First-principles data

V4GaGe [#123], +1% isotropic strain within the (001) plane; GGA-PBEsol (remark: without LO-TO splitting); highest-frequency Γ mode without LO–TO splitting 329 cm⁻¹
IrGe [#198]; HISS (remark: without LO-TO splitting); highest-frequency Γ mode without LO–TO splitting 234 cm⁻¹
YFI2 [#194]; rVV10 (remark: without LO-TO splitting); highest-frequency Γ mode without LO–TO splitting 281 cm⁻¹
HfTiGe4 [Amm2], +2.4% biaxial strain in the (001) plane; PET-OMat-S (machine-learned potential) (remark: without LO-TO splitting); highest-frequency Γ mode without LO–TO splitting 236 cm⁻¹
InGa3AlN5 [#160], -0.8% isotropic strain within the (0001) plane; GGA-PBEsol (remark: without LO-TO splitting); highest-frequency Γ mode without LO–TO splitting 769 cm⁻¹
MoPd4 [#166]; HSE (remark: without LO-TO splitting); highest-frequency Γ mode without LO–TO splitting 248 cm⁻¹
Y2RuNiZn [#44], +2% isotropic strain within the (001) plane; MACE-MPA-0 (machine-learned potential) (remark: without LO-TO splitting); highest-frequency Γ mode without LO–TO splitting 186 cm⁻¹
MgSe [R3m], +1.6% uniaxial strain along [1-100]; GGA-PBEsol (remark: without LO-TO splitting); highest-frequency Γ mode without LO–TO splitting 305 cm⁻¹
Lu4CNO2 [I4/mmm]; GGA-PBEsol (remark: without LO-TO splitting); highest-frequency Γ mode without LO–TO splitting 528 cm⁻¹
ZrSn3S3Se5 [#156], at the lattice parameters of TiSn3S3Se5; r2SCAN+rVV10 (remark: without LO-TO splitting); highest-frequency Γ mode without LO–TO splitting 336 cm⁻¹
Ba2Mg3In [#166]; HISS (remark: without LO-TO splitting); highest-frequency Γ mode without LO–TO splitting 213 cm⁻¹
WPdPt [Cmcm]; GGA-PBEsol (remark: without LO-TO splitting); highest-frequency Γ mode without LO–TO splitting 237 cm⁻¹
InSi3C3N [#6]; PET-OMat-S (machine-learned potential) (remark: without LO-TO splitting); highest-frequency Γ mode without LO–TO splitting 827 cm⁻¹
Zn5S3Te2 [#160]; r²SCAN (remark: without LO-TO splitting); highest-frequency Γ mode without LO–TO splitting 330 cm⁻¹
VAs2 (vanadium diarsenide) [#12]; PET-OMAD-S (machine-learned potential) (remark: without LO-TO splitting); highest-frequency Γ mode without LO–TO splitting 332 cm⁻¹
CaMn2P2 [#164]; SevenNet-l3i5 (machine-learned potential) (remark: without LO-TO splitting); highest-frequency Γ mode without LO–TO splitting 355 cm⁻¹
In4AlAs4Sb [#160], +2.25% shear, axes [1-100] and [11-20]; PET-MAD-S 1.6+D3(BJ) (machine-learned potential) (remark: without LO-TO splitting); highest-frequency Γ mode without LO–TO splitting 360 cm⁻¹
HfPdAgZn [#216]; GGA-PBEsol (remark: without LO-TO splitting); highest-frequency Γ mode without LO–TO splitting 159 cm⁻¹
InGaAs2 [#8], at the lattice parameters of InGaSb2; GGA-PBEsol (remark: without LO-TO splitting); highest-frequency Γ mode without LO–TO splitting 186 cm⁻¹
CsRb2At3 [#164], +1% (0001) biaxial strain, out-of-plane dimension fixed; r²SCAN (remark: without LO-TO splitting); highest-frequency Γ mode without LO–TO splitting 78 cm⁻¹
Ga5Al2As4Sb3 [#160], -1.5% (10-10) biaxial strain, out-of-plane dimension fixed; SevenNet-0 (machine-learned potential) (remark: without LO-TO splitting); highest-frequency Γ mode without LO–TO splitting 338 cm⁻¹
SiO2 (silica) [#14], -0.75% isotropic strain within the (100) plane; r²SCAN (remark: without LO-TO splitting); highest-frequency Γ mode without LO–TO splitting 1199 cm⁻¹; vs experimental value: unstrained SiO2 (P42/mnm): highest zone-centre phonon 966.2 cm⁻¹ (Raman)
Hf2ZnN [#194]; AM05 (remark: without LO-TO splitting); highest-frequency Γ mode without LO–TO splitting 557 cm⁻¹
ZrAuCu4 [#216]; r²SCAN (remark: without LO-TO splitting); highest-frequency Γ mode without LO–TO splitting 328 cm⁻¹